Calculated properties

Formula & Symmetry & System & Functional & Remark & Formation energy [eV/atom] & expt. \\
\hline
Hg$_3$InGa$_2$C$_3$ & P-62m, hexagonal & - & PET-MAD-S 1.6 (machine-learned potential) & - & 0.67 & - \\
MgCd$_3$Zn$_3$Se$_7$ & R3m, rhombohedral & - & DFT (LDA) & - & -0.63 & - \\
ZrSSe & P2/m, monoclinic & - & r2SCAN+D3(BJ) & - & -1.73 & - \\
B$_6$PSb$_5$ & P3m1, trigonal & - & AM05 & doubtful: it includes the strain energy of another functional's geometry & 0.32 & - \\
ordered Sn$_{0.25}$Si$_{0.25}$Ge$_{0.5}$ & P3m1, trigonal & - & DFT-PBE & - & 0.10 & - \\
NbW$_3$S$_7$Se & P3m1, trigonal & - & revTPSS & doubtful: it includes the strain energy of another functional's geometry & -0.82 & - \\
HfTi3Ge4Si4 & C2 & - & DFT-r2SCAN & - & -0.43 & - \\
HfGeTi$_2$S$_8$ & Pmm2, orthorhombic & - & rVV10 & - & -1.11 & - \\
Ga$_7$BAs$_8$ & Pm, monoclinic & - & DFT-r2SCAN & - & -0.36 & - \\
AuTlMn$_3$O$_8$ & Cm, monoclinic & - & DFT-PBE & doubtful: it includes the strain energy of another functional's geometry & -1.19 & - \\
ordered Cd$_{0.8}$Hg$_{0.2}$Se & P3m1, trigonal & P3m1-ordered, unlike-pair fraction 10% & DFT-r2SCAN & - & -0.65 & - \\
CsNiCl$_3$ & P6$_3$/mmc, hexagonal & - & DFT-r2SCAN & doubtful: it includes the strain energy of another functional's geometry & -1.60 & - \\
MoN & P-62m & - & DFT-PBE & doubtful: it includes the strain energy of another functional's geometry & -0.22 & MoN (phase not stated): formation enthalpy -70 kJ/mol \\
Al$_2$Pt & P4/mmm, tetragonal & - & WC & - & -0.59 & Al2Pt (Fm-3m): formation enthalpy -252 kJ/mol (quoted from the de Boer and Pretorius compilations) \\
PbSiGeC & R3m & - & LAK & doubtful: it includes the strain energy of another functional's geometry & 0.59 & - \\
TiZrO4 & Cmmm & - & DFT-PBEsol & - & -3.26 & TiZrO4 (alloy, Pbcn): formation enthalpy -2024 kJ/mol (298.15 K, oxide-melt solution calorimetry) \\